Calculated properties

F$_6$PaRb in Cmme, #67 by HSE06 => calculated E$_g$^dir 6.38 eV
AuBa$_3$ in P6$_3$/mcm, #193 by r²SCAN => calculated density 4.63 g/cc
Ca$_2$HP in Fd$\bar{3}$m, #227 by PBE => volume per atom 23.3 Å³/atom
Ba$_2$MnO$_2$P$_2$Zn$_2$ in I4/mmm, #139 by r²SCAN => formation enthalpy -1.55 eV/atom
AlIr$_2$Li$_2$Ta$_3$ in I$\bar{4}$2d, #122 by PBE => magnetic moment per atom 0.00 μB/atom
Rb2CuRhBr6 in Fm-3m by r²SCAN+rVV10 => calculated density 5.04 g/cc, ΔE vs. competing phases 33 meV atom⁻¹, cohesive energy of the solid 3.13 eV/atom
magnesium fluosilicate in R$\bar{3}$, #148 by r²SCAN => calculated density 3.09 g/cc, ΔE vs. competing phases -60 meV atom⁻¹, cohesive energy of the solid 5.07 eV/atom
F$_3$HgK in R3c, #161 by r²SCAN => volume per atom 17.4 Å³/atom; vs lab value: F3HgK (Cmmm): volume 17.15 Å³/atom (diffraction)
GeIr$_2$Ti$_3$V$_2$ in P$\bar{4}$m2, #115 by PBE => volume per atom 14.8 Å³/atom
Mo4O9 in P3m1 by r²SCAN+rVV10 => magnetic moment per atom 0.00 μB/atom
BiCl$_2$CuS in Cmcm, #63 by HSE06+D3 => formation enthalpy -0.74 eV/atom
HgPb$_2$Pt$_2$Y$_2$ in P$\bar{4}$m2, #115 by r²SCAN => magnetic moment per atom 0.00 μB/atom
CeRu5Al4 in C2/m, no spin by r²SCAN => formation enthalpy -0.62 eV/atom
ZrFeIr3Pt in I4/mmm by r²SCAN => calculated density 17.04 g/cc, cohesive energy of the solid 6.86 eV/atom, D(E$_F$) 0.555 per eV per atom
MgTiPt2As2 in R3m by r²SCAN => calculated density 9.34 g/cc, ΔE vs. competing phases 27 meV atom⁻¹, cohesive energy of the solid 4.75 eV/atom, D(E$_F$) 0.12 per eV per atom
thallium bismuth ditelluride in R$\bar{3}$m, #166 by r²SCAN+rVV10 => volume per atom 34.8 Å³/atom